Simulation summary

scheelite-type BaMoO$_4$ (I4$_1$/a) was studied in r2SCAN+U, where its bulk modulus K equals 63 GPa. Experimentally, BaMoO4 (I41/a) has a bulk modulus of 56 GPa (scheelite, high-pressure synchrotron powder X-ray diffraction).
Within r2SCAN, Sc$_2$CSe (R$\bar{3}$m) is found to have a bulk modulus K of 122 GPa.
Within r2SCAN, ordered Mg$_{0.125}$Zn$_{0.875}$Se (F$\bar{4}$3m) is found to have a bulk modulus K of 63 GPa.
Within r2SCAN, Cu2MgZrO4 (P2/m) is found to have a bulk modulus K of 135 GPa.
Within r2SCAN+rVV10, HfTiAlB$_6$ (P$\bar{6}$m2) is found to have a bulk modulus K of 242 GPa.
InGa3N4 (P63mc) was studied in r2SCAN, where its bulk modulus K equals 180 GPa.
LuGaO$_3$ (P6$_3$/mmc) was studied in r2SCAN, where its bulk modulus K equals 192 GPa.
Within r2SCAN, SbBO$_4$ (I4$_1$/amd) is found to have a bulk modulus K of 242 GPa.
Within r2SCAN, Mg$_2$Cu$_3$Si (P6$_3$/mmc) is found to have a bulk modulus K of 110 GPa.
BeV$_2$O$_4$ (P2$_1$/c) was studied in r2SCAN+U, where its bulk modulus K equals 212 GPa.
Ge$_{19}$S$_{22}$ (Amm2) was studied in r2SCAN+D4, where its bulk modulus K equals 25 GPa.
Within r2SCAN+U, Mg$_4$VO$_5$ (I4/mmm) is found to have a bulk modulus K of 171 GPa.
Within r2SCAN+U, β-VO(PO4) (Pnma) is found to have a bulk modulus K of 51 GPa.
InPF$_6$ (R$\bar{3}$) was studied in r2SCAN, where its bulk modulus K equals 19 GPa.
Within r2SCAN, Ir$_2$Pt$_3$P$_{10}$ (P2$_1$/c) is found to have a bulk modulus K of 198 GPa.
ordered ZnZr$_{0.9375}$Ti$_{0.0625}$N$_2$ (P3m1) was studied in r2SCAN, where its bulk modulus K equals 192 GPa.
NaGaAlSnAs3 (R3m) was studied in r2SCAN, where its bulk modulus K equals 43 GPa.
Within r2SCAN+D4, HgSe (P$\bar{3}$m1) is found to have a bulk modulus K of 35 GPa. Measurements on HgSe (F-43m) find a bulk modulus of 50 GPa.
Ru$_4$AlSi$_3$ (P4/mmm) was studied in r2SCAN, where its bulk modulus K equals 269 GPa.
In4TeSe2 (Pnnm) was studied in r2SCAN+rVV10, where its bulk modulus K equals 30 GPa.
Within r2SCAN+rVV10, NaW$_3$Te$_3$ (P6$_3$/m) is found to have a bulk modulus K of 42 GPa.
Within r2SCAN, Li2TiO2 (P63/mmc) is found to have a bulk modulus K of 138 GPa.
LiZnTiVN4 (I-4) was studied in r2SCAN, where its bulk modulus K equals 136 GPa.
BaZn$_{13}$ (Fm$\bar{3}$c) was studied in r2SCAN, where its bulk modulus K equals 82 GPa.